Calculated properties

Within PBEsol+D3(BJ), the (11-20) face of InAl4P4As in #160 (slab thickness = 5.9 Å) is found to have an electron affinity of 4.94 eV.
The (110) face of Pd5Sn in #67 (slab thickness = 6.8 Å) was studied in BEEF-vdW (remark: doubtful: it includes the strain energy of another functional's geometry), where its surface energy equals 1.16 J m⁻².
Within PET-OMAD-S (machine-learned potential), a neutral N monovacancy (V_N) (next to 3 Ta and 3 W) in Ta2WCN2 in #156 (24-atom supercell, elemental reference states) is found to have a formation energy E_f of 3.42 eV.
Within r2SCAN, neutral interstitial H (H_i) in RbKAuSb in #40 (32 atoms/cell) is found to have a largest displacement of a host atom of 0.268 Å.
Mg4HfZr3Ni8 in #139 was studied in r2SCAN, where its formation enthalpy equals -0.25 eV per atom.
Within rev-vdW-DF2, a neutral Ag monovacancy (V_Ag) (10-fold site) in SrAg8Ga4 in #12 (26-atom supercell, elemental reference states) (remark: doubtful: it includes the strain energy of another functional's geometry) is found to have a formation energy E_f of 0.51 eV.
Within vdW-DF3-opt1, ditantalum carbide in #62 is found to have a D(E) averaged from about 0.4 eV below to about 0.4 eV above EF of 0.266 states/eV per atom.
Within TM, NaPoSe2 in #141 is found to have a D(E) averaged from about 0.2 eV below to about 0.2 eV above EF of 0.227 states/eV per atom.
Within HSE06, HfZrTiNi4As4 in #6 (remark: doubtful: it includes the strain energy of another functional's geometry) is found to have a formation enthalpy of -0.89 eV per atom.
Within PBEsol, a neutral Ag monovacancy (V_Ag) in AgIn4 in #139 (Ag-rich environment, 25 atoms per supercell) is found to have a formation energy E_f of 0.08 eV.
Within HSE06, the (110) face of L21 VRu2Ga (slab thickness = 8.4 Å) is found to have an electron work function of 4.54 eV.
Zn substituting for Cu (site 1 of 4) in Pt5Cu4 in P1 (1 in 16) was studied in PBEsol, where its D(E) averaged from about 0.4 eV below to about 0.4 eV above EF equals 0.779 states/eV per atom.
Pt substituting for Au (11-fold site) in Au4Ag7 in P-6m2 (1 in 16) was studied in HSE06, where its D(E) averaged from about 0.4 eV below to about 0.4 eV above EF equals 0.249 states/eV per atom.
Within v2-sregTM, the (10-10) face of Ru2Ir in #164 (slab thickness = 9.4 Å) is found to have a D(E) averaged from about 0.2 eV below to about 0.2 eV above EF of 1.347 states/eV per atom.
Within HISS, the (110) face of ZrNH in #216 (slab thickness = 3.5 Å) is found to have an electron affinity of 2.08 eV.
The (100) face of Fe5Ni7 in #12 (slab thickness = 5.3 Å) was studied in PBEsol, where its mean NN distance equals 2.423 Å, its z_max − z_min of the slab's atomic positions equals 3.553 Å and its shortest interatomic distance equals 2.415 Å.
Within r2SCAN, the (110) surface of Ti3WIr2 in P4/mmm (8.8 Å film) is found to have a surface energy of 2.38 J m⁻².
Within r2SCAN, a neutral Ag monovacancy (V_Ag) in Cs2AgAs in #63 (32 atoms/cell) is found to have a mean outward displacement of first-shell atoms from the defect site of 0.013 Å and a largest displacement of a host atom of 0.147 Å.
A Cl atom occupying a S lattice site (Cl_S) (next to 1 Re and 2 W) in a sheet of TaWReS6 (1 in every 30 substituted) was studied in r²SCAN+rVV10 (remark: doubtful), where its VBM depth below vacuum equals 5.25 eV.
Within PET-OMAD-S (machine-learned potential), Ga4AlN2P3 in #160 is found to have a V/N of 16.4 A^3/atom.
Within r2SCAN, the (101) face of silver aluminum diselenide in #84 (slab thickness = 12.9 Å) is found to have a calculated Eg of 2.79 eV. In the lab, bulk AgAlSe2 (I-42d) shows a band gap of 2.55 eV.
A vanadium atom occupying a S lattice site in tavorite-type LiFeSO4F (1 in every 4 substituted) was studied in r2SCAN, where its a-axis lattice constant equals 5.210 Å, its lattice parameter b equals 5.453 Å, its c equals 7.327 Å, its average of the 4 shortest interatomic distances from the doping site equals 1.711 Å and its relative change in volume per atom equals 1.465 %.
Within PET-OMat-S (machine-learned potential), NiPtS2 in #98 is found to have a B0 of 110 GPa.
Within PBEsol, a neutral Al monovacancy (V_Al) (next to 6 Al and 6 Ga) in Ga2Al3 in #166 (65 atoms/cell) is found to have a D(E) averaged from about 0.4 eV below to about 0.4 eV above EF of 0.382 states/eV per atom.
Within r2SCAN, the (110) surface of Mg2ScPd in F-43m (4.7 Å film) is found to have a mean NN distance of 2.677 Å, a z_max − z_min of the slab's atomic positions of 3.245 Å and a shortest interatomic distance of 2.569 Å.
LaAg2Sn2 in #129 was studied in BEEF-vdW, where its D(E) averaged from about 0.4 eV below to about 0.4 eV above EF equals 0.450 states/eV per atom.
Within LDA, MnRh2Pd6 in C2/m (remark: not the ground state; doubtful: it includes the strain energy of another functional's geometry) is found to have a formation enthalpy of 0.05 eV per atom.
Within r²SCAN+D3(BJ), a Sb atom occupying a Te lattice site (Sb_Te) (4-fold site) in TaTe2Br2 in #12 (1 in every 16 substituted) is found to have an a-axis lattice constant of 6.765 Å, a lattice parameter b of 12.38 Å, a c of 7.458 Å, an average of the 4 shortest interatomic distances from the doping site of 2.857 Å and a relative change in volume per atom of 0.042 %.
Within PBEsol, As substituting for Si (6-fold site) in Pt2Si3 in P63/mmc (1 in 24) is found to have a D(E) averaged from about 0.4 eV below to about 0.4 eV above EF of 0.313 states/eV per atom.
Within r2SCAN, a neutral O vacancy in CaCu3O4 in Pm-3n (32-atom cell) is found to have a mean outward displacement of first-shell atoms from the defect site of 0.040 Å and a largest displacement of a host atom of 0.140 Å.
SrCaNI in #166 was studied in PBEsol, where its calculated Eg (direct) equals 2.072 eV.
A P atom occupying a Se lattice site (P_Se) (site 2 of 3) in Re2SSe3 in #2 (1 in every 18 substituted) was studied in HSE06+D3(BJ), where its calculated maximum bandgap in the neighbourhood of the Fermi energy equals 0.959 eV, its calculated HOMO-LUMO gap equals 0.959 eV, its total magnetic moment per cell equals 1 μB and its largest single-site spin moment (m_max) equals 0.394 μB.